Compound, Space group, System, experimental value, Functional, Remark, Result
intermetallic MnRh, -, "(110)-oriented film, thickness t ≈ 8 Å", -, DFT (PBEsol), -, calculated band gap 0.0 eV
RbGaF4 (rubidium gallium fluoride), I-4m2, "(100) surface, 11.1-Å-thick slab", -, DFT (PBE), -, electron affinity 3.3 eV
tetragonal barium dioxide, -, "(001) surface, 16.9-Å-thick slab", -, LAK, doubtful: it includes the strain energy of another functional's geometry, surface energy 0.4 J/m2
Mg3Br5Cl, -, 2D sheet, -, PW91, doubtful: the cell and its end members may not have kept one structure, energy of mixing from MgCl2 and MgBr2 as such sheets 2.313 meV/atom
vanadium(IV) selenide, P-3m1, "2D sheet, 3L", -, PBE+D3(BJ), not the ground state, cleavage energy 0.6 J/m2
aluminum(III) oxide, -, "(100)-oriented film, approximately 12 Å thick, with Ga on the outermost Al sites", -, DFT (PBE), -, electron affinity 3.6 eV
HfZrNbN3 (hafnium zirconium niobium nitride), Fmm2, -, -, DFT (PBEsol), -, volume 11 Å³/atom
Ge3H, -, 2D sheet, -, revPBE, -, calculated smallest direct gap 0.624 eV
Cs2TiBrCl5, I4mm, -, -, DFT (PBE), doubtful: it includes the strain energy of another functional's geometry, formation energy -1.8 eV/atom
V5S4 (vanadium sulfide), I4/m, "(110) surface, 18.8-Å-thick slab", -, DFT (PBEsol), -, work function 3.6 eV
CaAlAs (calcium aluminum arsenide), P3m1, -, -, DFT (PBEsol), without LO-TO splitting, highest zone-center phonon frequency 297 cm-1
chalcopyrite zinc tin diarsenide, -, -, volume = 25.04 Å³/atom (diffraction), r2SCAN+D3(BJ), -, volume 25 Å³/atom